DFT results

| Compound | Space group | Case | lab value | Method | Volume [Å³ per atom] |
|---|---|---|---|---|---|
| Cs₄ZnCl₆ | Im3̄m | +3% uniaxial strain along [001] | - | DFT-PBEsol | 41 |
| WVS₂Se₂ | P3m1 | - | - | PBE+D3(BJ) | 18 |
| fcc Lu | - | - | Lu (P63/mmc): volume 29.50 Å³/atom (diffraction) | revTPSS | 28 |
| HfZrO4 | P-4m2 | -1.6% uniaxial strain along [110] | - | DFT-PBEsol | 11 |
| BaPbTi₂O₆ | P4/mmm | - | - | WC | 12 |
| BaCaF₂Cl₂ | P4mm | +1.6% uniaxial strain along [001] | - | SevenNet-0 (machine-learned potential) | 21 |
| LaTaSe₄ | Cmc2₁ | at 1.5 GPa | - | PET-OMat-S (machine-learned potential) | 26 |
| HfTa₂CN₂ | P3m1 | - | - | PET-OMAD-S (machine-learned potential) | 11 |
| Si2GeSn | P-4m2 | - | - | DFT-PBE | 25 |
| ZrSiO₄ | Cmmm | - | ZrSiO4 (I41/amd): volume 10.91 Å³/atom (diffraction) | DFT-PBE | 11 |
| ordered HfS₁.₈Se₀.₂ | P3m1 | - | - | MACE-MPA-0+D3(BJ) (machine-learned potential) | 22 |
| LaYAl₂O₆ | I4̄2m | -3% biaxial strain in the (001) plane | - | DFT-PBE | 10 |